| crystal | space group | measured | theory | remark | result |
|---|---|---|---|---|---|
| MgZn2-type W2Ni3Si | - | - | r2SCAN meta-GGA | the magnetic order is undecided | maximum atomic magnetic moment μ_max 0.46 μ_B; μ_0M_s 0.25 T; spin polarization ratio at the Fermi energy (absolute value) 14 %; energy of the lowest non-ferromagnetic order relative to the ferromagnetic state 0.0 meV per magnetic atom |
| tetragonal lithium manganese oxide | - | - | r2SCAN meta-GGA | - | maximum atomic magnetic moment μ_max 2.83 μ_B; μ_0M_s 0.00 T; spin polarization ratio at the Fermi energy (absolute value) 0.00 %; energy of the lowest non-ferromagnetic order relative to the ferromagnetic state -83 meV per magnetic atom |
| CoPd6Cu | Fm-3m | - | r2SCAN meta-GGA | - | maximum atomic magnetic moment μ_max 2.29 μ_B; μ_0M_s 0.40 T; spin polarization ratio at the Fermi energy (absolute value) 51 %; energy of the lowest non-ferromagnetic order relative to the ferromagnetic state 29 meV per magnetic atom |
| V5S4 | I4/m | - | r2SCAN meta-GGA | - | maximum atomic magnetic moment μ_max 1.36 μ_B; μ_0M_s 0.00 T; spin polarization ratio at the Fermi energy (absolute value) 0.00 % |
| Sr2YOsO6 | P21/c | ordered moment 1.91 μB (powder, for Os, neutron diffraction) | r2SCAN meta-GGA | - | maximum atomic magnetic moment μ_max 1.37 μ_B; μ_0M_s 0.00 T; energy of the lowest non-ferromagnetic order relative to the ferromagnetic state -48 meV per magnetic atom |
| TiNb2C | C2/m | - | r2SCAN meta-GGA | - | maximum atomic magnetic moment μ_max 0.65 μ_B; μ_0M_s 0.00 T; spin polarization ratio at the Fermi energy (absolute value) 0.00 %; energy of the lowest non-ferromagnetic order relative to the ferromagnetic state -12 meV per magnetic atom |
| Hf7Re(P2O7)8 | P1 | - | r2SCAN meta-GGA | the magnetic order is undecided | maximum atomic magnetic moment μ_max 1.47 μ_B; μ_0M_s 0.03 T; energy of the lowest non-ferromagnetic order relative to the ferromagnetic state 0.0 meV per magnetic atom |
| Sc2Ir2O7 | Fd-3m | - | r2SCAN meta-GGA | - | maximum atomic magnetic moment μ_max 0.49 μ_B; μ_0M_s 0.19 T; spin polarization ratio at the Fermi energy (absolute value) 98 %; energy of the lowest non-ferromagnetic order relative to the ferromagnetic state 7 meV per magnetic atom |
| LaFeSi2 | Cmcm | - | r2SCAN meta-GGA | - | maximum atomic magnetic moment μ_max 2.28 μ_B; μ_0M_s 0.00 T; spin polarization ratio at the Fermi energy (absolute value) 0.00 %; energy of the lowest non-ferromagnetic order relative to the ferromagnetic state -22 meV per magnetic atom |
| FeCo2 | I4/mmm | - | r2SCAN meta-GGA | - | maximum atomic magnetic moment μ_max 2.99 μ_B; μ_0M_s 2.27 T; spin polarization ratio at the Fermi energy (absolute value) 57 %; energy of the lowest non-ferromagnetic order relative to the ferromagnetic state 239 meV per magnetic atom |
| Na4RuO4 | I4/m | - | r2SCAN meta-GGA | the magnetic order is undecided | maximum atomic magnetic moment μ_max 1.00 μ_B; μ_0M_s 0.00 T; energy of the lowest non-ferromagnetic order relative to the ferromagnetic state 0.0 meV per magnetic atom |
| Fe4Ti2O9 | P-3 | - | r2SCAN meta-GGA | the magnetic order is undecided | maximum atomic magnetic moment μ_max 3.71 μ_B; μ_0M_s 0.61 T; energy of the lowest non-ferromagnetic order relative to the ferromagnetic state -128 meV per magnetic atom |
| B35 iron germanide | - | ordered moment 1.6 μB (single crystal, for Fe, 4.2 K, single-crystal neutron diffraction); FeGe (B20, P213): saturation moment per atom 0.5 μB (bulk, field-saturated helimagnet) | r2SCAN meta-GGA | the magnetic order is undecided | maximum atomic magnetic moment μ_max 2.34 μ_B; μ_0M_s 0.00 T; spin polarization ratio at the Fermi energy (absolute value) 0.00 %; energy of the lowest non-ferromagnetic order relative to the ferromagnetic state -1 meV per magnetic atom |
| Pt5Au4 | P-3m1 | - | r2SCAN+rVV10 | the magnetic order is undecided | maximum atomic magnetic moment μ_max 0.34 μ_B; μ_0M_s 0.10 T; spin polarization ratio at the Fermi energy (absolute value) 18 %; energy of the lowest non-ferromagnetic order relative to the ferromagnetic state 1 meV per magnetic atom |
| CuBe8Al7Si8N24 | P1 | - | r2SCAN meta-GGA | - | maximum atomic magnetic moment μ_max 0.73 μ_B; μ_0M_s 0.00 T; energy of the lowest non-ferromagnetic order relative to the ferromagnetic state -1 meV per magnetic atom |
| AuHf6Mo11O48 | P1 | - | r2SCAN+rVV10 | the magnetic order is undecided | maximum atomic magnetic moment μ_max 0.84 μ_B; μ_0M_s 0.01 T; energy of the lowest non-ferromagnetic order relative to the ferromagnetic state 0.0 meV per magnetic atom |